Calculated properties

PBEsol predicts that antifluorite SnK2Cl6 (-2.25% uniaxial strain along [110], other dimensions held) has a mean nearest-neighbour distance of 2.655 Å, a d_min(Sn–first shell) of 2.432 Å and a distance from Sn to its farthest first-shell neighbor of 2.438 Å.
SevenNet-l3i5 (machine-learned potential) gives Hf2Pt6B (Fm-3m) a volume per atom of 15.6 Å3/atom.
PBEsol gives GaIn5Sb5As (P3m1) a calculated band gap of 0.00 eV.
SevenNet-0 (machine-learned potential) predicts that BiIn5Ag2Ni2 (P3m1) (-1.5% biaxial strain in the (0001) plane) has a volume per atom of 21.6 Å3/atom.
LDA predicts that Ni4SnS4 (I-42m) (remark: doubtful: it includes the strain energy of another functional's geometry) has a ΔE_f of -0.22 eV per atom.
GAM gives monoclinic WZnO4 (-2% biaxial strain in the (010) plane) an average electron effective mass of 1.24 m_0.
PBEsol predicts that PtRu2Sc3 (P4/mmm) has a near-Fermi-level density of states (DOS, window half-width ≈ 0.2 eV) of 0.429 states/eV per atom.
r2SCAN predicts that CoNi3 (I4/mmm) has a near-Fermi-level density of states (DOS, window half-width ≈ 0.2 eV) of 1.146 states/eV per atom, a Fermi-surface average of v_F of 2.796 10⁵ m/s, a spin polarization near the Fermi level of -76.81 %, a polycrystalline shear modulus in the Voigt-Reuss-Hill approximation of 99.49 GPa, a Hill-averaged Young's modulus of 259.5 GPa and a C11 of 285.7 GPa.
r2SCANh gives C16H12O2 (P2_1) a calculated band gap of 3.60 eV.
r2SCAN gives bcc Fe (Im-3m) (+1% biaxial strain in the (110) plane) a net magnetization of 2.65 μB/atom. When unstrained Fe (Im-3m) is measured, the saturation moment per atom is 2.22 μB (magnetization).
r2SCAN+rVV10 gives V2MoS6 (P-1) a ΔE_f of -1.00 eV per atom.
PET-MAD-S 1.6 (machine-learned potential) gives GePoTe (P21/m) (remark: doubtful: it includes the strain energy of another functional's geometry) a ΔE_f of 0.11 eV per atom.
r2SCAN+rVV10 gives Ti2SiPTe2 (P-4m2) a ΔE_f of -0.80 eV per atom.
PBEsol predicts that VNbO5 (P4/nmm) (remark: doubtful) has an average electron effective mass of 0.92 m_0.
LDA predicts that Fe2Si (P-3m1) (+1.6% uniaxial strain along [0001], other dimensions held) has an E_strained − E_unstrained of 3.877 meV/atom and a uniaxial tensile stress (negative in compression) of 7.308 GPa.
r2SCAN predicts that scheelite-type VYO4 (I4_1/a) (+1.2% biaxial strain in the (100) plane) has a volume per atom of 12.0 Å3/atom. Measurements on unstrained VYO4 (I41/amd) find a volume of 13.28 Å³/atom (diffraction).